Calculated properties

RbCsSiBrI$_5$ in Imm2, +0.8% biaxial strain in the (001) plane by SevenNet-0 (machine-learned potential) => volume per atom 42.5 A^3/atom
ordered HgS$_{0.8}$Se$_{0.2}$ in R3m by MACE-MPA-0 (machine-learned potential) => volume per atom 27.9 A^3/atom
CdHgSeTe in Pmm2 by DFT (PBE) => volume per atom 33.4 A^3/atom
Na2IrO3 in C2/m, -2.4% uniaxial strain along [010] by SevenNet-0 (machine-learned potential) => volume per atom 11.7 A^3/atom
fcc columbium by RPBE => volume per atom 19.2 A^3/atom [measured: Nb (Im-3m): volume 17.98 Å³/atom (diffraction)]
Ru2CoPtSi8 in R3m by DFT (PBEsol) => volume per atom 14.4 A^3/atom
4H-carborundum, +3% biaxial strain in the (0001) plane by GFN1-xTB (tight binding) => volume per atom 11.9 A^3/atom [measured: unstrained SiC (27-layer polytype, R3m): volume 10.34 Å³/atom (diffraction)]
Ti$_2$ZrBa$_3$O$_9$ in P4mm, -0.5% uniaxial strain along [001] by MACE-MPA-0+D3(BJ) (machine-learned potential) => volume per atom 13.7 A^3/atom